DFT results

Task: estimate the DFT (PBEsol) result for chalcopyrite ZnGeP2.
Answer: single-crystal elastic constant C13 60.10 GPa, single-crystal elastic constant C33 130.0 GPa, single-crystal elastic constant C44 66.07 GPa, VRH Poisson's ratio 0.244, longitudinal wave velocity of the polycrystalline aggregate 5.997 km s⁻¹ and transverse elastic wave velocity in the polycrystal 3.487 km s⁻¹

Task: estimate the DFT (PBEsol) result for hcp Re (P63/mmc) (+3% biaxial strain in the (10-10) plane).
Answer: mean atomic volume 15 A^3/atom
Measurements on unstrained Re (P63/mmc) find a volume of 14.71 Å³/atom (diffraction).

Task: estimate the optB88-vdW result for graphite (C) (P63/mmc) (+0.5% biaxial strain in the (0001) plane).
Answer: mean atomic volume 9 A^3/atom
In experiments on unstrained C (P63/mmc), the volume is 8.82 Å³/atom (diffraction).

Task: estimate the DFT (PBEsol) result for LaScO3 (P-6m2).
Answer: mean atomic volume 18 A^3/atom
Measurements on LaScO3 (Pnma) find a volume of 13.31 Å³/atom (diffraction).

Q: What does PBE+D3(BJ) give for AgAlSi (P4/nmm)?
A: The N(E) within ~0.2 eV of EF is 0.279 states/eV per atom.

Task: estimate the HSE06 hybrid DFT result for antifluorite Li2Te (Fm-3m) (uniaxially strained by -1.2% along [111]).
Answer: calculated band-gap energy 3.7 eV

Task: estimate the DFT (PBEsol) result for RhCuAl2 (P4/mmm) (remark: without LO-TO splitting).
Answer: highest optical phonon frequency at Γ 372 cm⁻¹

Task: estimate the DFT (PBE) result for TaSiC2 (P-4m2).
Answer: mean atomic volume 13 A^3/atom

Task: estimate the DFT (PBEsol) result for fluorite-type ScH2 (Fm-3m).
Answer: θD from the mean sound velocity 777.3 K

Q: What does DFT (PBEsol) give for rutile SnO2 (P42/mnm) (at 8 GPa)?
A: The bulk modulus B is 230 GPa.
Experiment gives SnO2 (cassiterite, P42/mnm) at ambient pressure a bulk modulus of 200 GPa (isothermal).

Q: What does DFT (PBEsol) give for B3 BeTe (biaxial ε∥ = -0.8%, (001) plane)?
A: The mean atomic volume is 22 A^3/atom.

Task: estimate the PET-OMAD-S+D3(BJ) (machine-learned potential) result for Mg2SiS4 (Fd-3m).
Answer: average κL at room temperature 10.44 W/(m·K) and lattice thermal conductivity (κxx + κyy + κzz)/3 at room temperature with one isotope per element 10.56 W/(m·K)

Q: What does PET-OMAD-S (machine-learned potential) give for Ag (pressure: 6 GPa)?
A: The mean atomic volume is 16 A^3/atom.
In experiments on Ag (Fm-3m) at ambient pressure, the volume is 17.05 Å³/atom (293 K, diffraction).

Task: estimate the DFT (PBEsol) result for ZnAlInSe4 (I-4).
Answer: electron effective mass m* 0.14 m_0

Task: estimate the DFT (PBEsol) result for Al4P3Sb (R3m).
Answer: mean atomic volume 22 A^3/atom

Q: What does DFT (PBE) give for Ba4Se3O (Pm-3m)?
A: The formation energy from the elements is -2.0 eV per atom.

Task: estimate the PET-MAD-S 1.6 (machine-learned potential) result for YAl2N3 (P-3m1).
Answer: mean atomic volume 10 A^3/atom

Q: What does r2SCAN meta-GGA give for fcc Ir (Fm-3m) (remark: doubtful)?
A: The EPC constant λ is 0.430.
Measurements on Ir (Fm-3m) find an electron–phonon coupling constant of 0.34 (by McMillan's formula, inverted McMillan formula from Tc and the Debye temperature).

Q: What does DFT (PBEsol) give for Ga3Sb2As (I-4m2)?
A: The ρ is 5.493 g/cm^3, the average distance from each atom to its closest neighbor is 2.566 Å, the lattice parameter along the a axis is 4.229 Å, the unit-cell parameter c is 17.84 Å and the mean Sb-site bond distance (CN = 4) is 2.624 Å.

Task: estimate the DFT (PBEsol) result for layered LiRhO2 (R-3m) (biaxial ε∥ = -2%, (0001) plane).
Answer: transverse elastic wave velocity in the polycrystal 2.852 km s⁻¹ and θD from the mean sound velocity 455.7 K

Q: What does DFT (PBEsol) give for CaCu5 (P6/mmm)?
A: The single-crystal elastic constant C33 is 201.8 GPa, the single-crystal elastic constant C44 is 50.91 GPa, the VRH Poisson's ratio is 0.309, the longitudinal wave velocity of the polycrystalline aggregate is 4.952 km s⁻¹, the transverse elastic wave velocity in the polycrystal is 2.602 km s⁻¹ and the θD from the mean sound velocity is 354.8 K.

Q: What does PET-OMat-S (machine-learned potential) give for PdPtGe (I-4m2) (remark: without LO-TO splitting)?
A: The highest optical phonon frequency at Γ is 214 cm⁻¹.

Task: estimate the WC result for TiWC2 (P-6m2).
Answer: mean atomic volume 10 A^3/atom

Q: What does DFT-LDA give for BeCdSSe (P3m1) (-2.25% biaxial strain in the (0001) plane)?
A: The mh* (harmonic average over directions) is 0.274 m_0.